DFT results

With r²SCAN+rVV10, calibrated, we obtain for Ruddlesden–Popper Cs2SnI2Cl2 [I4/mmm] a ¹¹⁹Sn Mössbauer isomer shift of 4.15 mm/s.
Calculations on C6 Cs2 N6 Os1 Zn1 [Fm$\bar{3}$m] with r²SCAN+rVV10 yield an atomic volume of 18.5 Å3/atom.
Calculations on Na3BP2 [P21/c] with r2SCAN yield a formation energy from the elements of -0.48 eV atom⁻¹.
With r²SCAN+rVV10, we obtain for vacancy-ordered double perovskite Cs$_2$TeBr$_6$ a pressure derivative of the average refractive index (dn/dP) of 77.30 10⁻³ per GPa, a max. stress optical coefficient (SOC) of 37.2 per TPa, a maximum acousto-optic figure of merit M$_2$ for longitudinal waves of 153.49 10⁻¹⁵ s³/kg and a largest Brillouin scattering figure of merit n⁷p²/ρv of 973.6 10⁻⁹ m² s/kg.
With r2SCAN, we obtain for Pd2 Sn1 Y1 [Fm$\bar{3}$m] a bulk resistivity at room temperature of 100.8 μΩ cm. Measurements on it find a resistivity of 70.45 μΩ cm (polycrystal, 300 K, ac van der Pauw four-probe).
Calculations on HgTe [F-43m] with r2SCAN yield an atomic volume of 35.5 Å3/atom. When it is measured, the volume is 33.50 Å³/atom (diffraction).
Calculations on CuCrO2 [Pnma] with r²SCAN+U, averaged at 300 K yield an average hole effective mass of 1.85 mₑ.
Calculations on I2 Sr1 [Pnma] with the Bethe-Salpeter equation (on r²SCAN's bands) yield an E$_b$^BSE (lowest singlet exciton) of 0.518 eV and an E(S$_1$) − E(T$_1$) of 135.5 meV.